Computed values

| crystal | symmetry | theory | volume [Å³ per atom] | measured |
|---|---|---|---|---|
| Mo1 Ni1 P1 | P-62m | PBEsol | 12.8 | volume = 12.24 Å³/atom (diffraction) |